First-principles data

[SCAN] Ba2 Nb1 O6 Ti1 (P4/mmm, #123): average DOS within approximately ±0.2 eV of the Fermi level = 0.213 states/eV per atom
[PBE] Cu1 Pt1 Sn2 (Pnnm, #58), under biaxial strain of -3% in the (001) plane: average DOS within approximately ±0.2 eV of the Fermi level = 0.412 states/eV per atom, E(ε) − E(0) = 20.08 meV atom⁻¹
[rev-vdW-DF2] FeB-type HfSi (Pnma, #62): average DOS within approximately ±0.2 eV of the Fermi level = 0.231 states/eV per atom
[optB88-vdW] Cu1 Ni1 Rh2 (Cm, #8), +1.5% axial strain in the [100] direction: average DOS within approximately ±0.2 eV of the Fermi level = 1.440 states/eV per atom, Fermi-surface average of v_F = 2.136 10⁵ m/s
[PBE] Ge2 Hf1 Si2 Ti1 (F222, #22), under biaxial strain of +0.8% in the (010) plane: average DOS within approximately ±0.2 eV of the Fermi level = 0.359 states/eV per atom, E(ε) − E(0) = 2.132 meV atom⁻¹, average in-plane normal stress (+ tensile, − compressive) = 2.810 GPa
[PBEsol] Ge1 Pt3 (C2/m, #12), pressurized to 3 GPa (remark: doubtful): average DOS within approximately ±0.2 eV of the Fermi level = 0.230 states/eV per atom
[PBE] Al1 La2 Mn1 O6 (P4/mmm, #123), pressurized to 16 GPa: average DOS within approximately ±0.2 eV of the Fermi level = 0.271 states/eV per atom, largest atomic spin magnetic moment = 1.955 μB
[LDA] Sb2 Se1 Te2 (R-3m, #166), keeping the Ga2SeTe2 lattice (remark: doubtful): average DOS within approximately ±0.2 eV of the Fermi level = 0.047 states/eV per atom
[PBEsol] Co2 Fe3 Mn1 (P-3m1, #164), (10-10) in-plane biaxial strain of +2%, no out-of-plane cell relaxation: average DOS within approximately ±0.2 eV of the Fermi level = 0.941 states/eV per atom, largest atomic spin magnetic moment = 2.685 μB, E(ε) − E(0) = 12.34 meV atom⁻¹, average in-plane normal stress (+ tensile, − compressive) = 8.432 GPa
[SCAN] Pd2 Si1 (P6_3/mmc, #194), pressurized to 3 GPa: average DOS within approximately ±0.2 eV of the Fermi level = 0.422 states/eV per atom
[revTPSS] Bi1 Nb1 O6 Pb2 (P4/mmm, #123): average DOS within approximately ±0.2 eV of the Fermi level = 0.202 states/eV per atom
[r2SCAN] Co2 O4 Pb1 Pd1 (P2/m, #10) (remark: doubtful): average DOS within approximately ±0.2 eV of the Fermi level = 0.223 states/eV per atom
[LDA] Se1 Te3 V1 W1 (P3m1, #156), keeping the WMoSeTe3 lattice (remark: doubtful): average DOS within approximately ±0.2 eV of the Fermi level = 0.413 states/eV per atom, spin polarisation near the Fermi level = -24.71 %
[LDA+SOC] fcc Co: average DOS within approximately ±0.2 eV of the Fermi level = 1.219 states/eV per atom, Fermi-surface average of v_F = 3.483 10⁵ m/s, largest atomic spin magnetic moment = 1.673 μB; vs lab value: Co (cubic close-packed (fcc), nanocrystalline, Fm-3m): ordered moment = 1.8 μB (film, 21.6 nm, for Co, 300 K, SQUID magnetometry)
[PBEsol] Co2 Cu4 Ir1 Ni1 (P4/mmm, #123): average DOS within approximately ±0.2 eV of the Fermi level = 1.002 states/eV per atom, spin polarisation near the Fermi level = -57.28 %, largest atomic spin magnetic moment = 1.612 μB
[optB88-vdW] C1 Ge1 Si1 Sn1 (P3m1, #156): average DOS within approximately ±0.2 eV of the Fermi level = 0.212 states/eV per atom
[LDA] C1 Hf2 N4 Ti3 (C2/m, #12), under biaxial strain of +2% in the (100) plane: average DOS within approximately ±0.2 eV of the Fermi level = 0.362 states/eV per atom, E(ε) − E(0) = 15.97 meV atom⁻¹, average in-plane normal stress (+ tensile, − compressive) = 12.34 GPa
[rSCAN] Cu2 H2 Pd1 (I4/mmm, #139), keeping the Li2PdH2 lattice: average DOS within approximately ±0.2 eV of the Fermi level = 0.207 states/eV per atom
[PBE] bcc In: average DOS within approximately ±0.2 eV of the Fermi level = 0.487 states/eV per atom, Fermi-surface average of v_F = 14.15 10⁵ m/s, C11 = 33.78 GPa, C12 = 34.47 GPa, C44 = 9.28 GPa
[AM05] Ga1 Pt3 (Pm-3m, #221), keeping the Fe3Ga lattice: average DOS within approximately ±0.2 eV of the Fermi level = 0.393 states/eV per atom, Fermi-surface average of v_F = 4.975 10⁵ m/s
[PBE] Cu1 Ni1 (Pm-3m, #221), pressurized to 12 GPa (remark: doubtful): average DOS within approximately ±0.2 eV of the Fermi level = 1.195 states/eV per atom, spin polarisation near the Fermi level = -43.54 %
[WC] N3 Ti1 V1 Zr1 (P3m1, #156), (11-20) in-plane biaxial strain of -3%, no out-of-plane cell relaxation: average DOS within approximately ±0.2 eV of the Fermi level = 0.458 states/eV per atom
[r2SCAN+rVV10] Sb (Fm-3m, #225): average DOS within approximately ±0.2 eV of the Fermi level = 0.674 states/eV per atom, Fermi-surface average of v_F = 14.35 10⁵ m/s
[r2SCAN] Ca1 Cu1 O4 Zr1 (I4mm, #107) (remark: doubtful): average DOS within approximately ±0.2 eV of the Fermi level = 0.092 states/eV per atom
[PBE+D3(BJ)] In3 N1 Sb2 (Immm, #71), pressurized to 3 GPa: average DOS within approximately ±0.2 eV of the Fermi level = 0.324 states/eV per atom
[PBEsol] Hf1 N4 Nb1 Zr2 (Cmmm, #65), (001) in-plane biaxial strain of +2.25%, no out-of-plane cell relaxation: average DOS within approximately ±0.2 eV of the Fermi level = 0.375 states/eV per atom, E(ε) − E(0) = 22.34 meV atom⁻¹, average in-plane normal stress (+ tensile, − compressive) = 13.60 GPa
[r2SCAN+D3(BJ)] Bi2Te3-type In2Te3: average DOS within approximately ±0.2 eV of the Fermi level = 0.225 states/eV per atom
[SCAN] Hf4ZrN5 (R-3m), at 6 GPa: average DOS within approximately ±0.2 eV of the Fermi level = 0.286 states/eV per atom
[PBE] Si4 Ta1 Ti2 Zr1 (Pmmm, #47): average DOS within approximately ±0.2 eV of the Fermi level = 0.565 states/eV per atom
[PBEsol] N2 Ta1 V1 (P-6m2, #187), under biaxial strain of -2% in the (0001) plane: average DOS within approximately ±0.2 eV of the Fermi level = 0.070 states/eV per atom, E(ε) − E(0) = 20.18 meV atom⁻¹, average in-plane normal stress (+ tensile, − compressive) = -17.18 GPa
[PBE] S3 W1 (Pm-3m, #221): average DOS within approximately ±0.2 eV of the Fermi level = 0.628 states/eV per atom, Fermi-surface average of v_F = 5.451 10⁵ m/s
[vdW-DF-C09] BaReO3 (P63mc): average DOS within approximately ±0.2 eV of the Fermi level = 0.476 states/eV per atom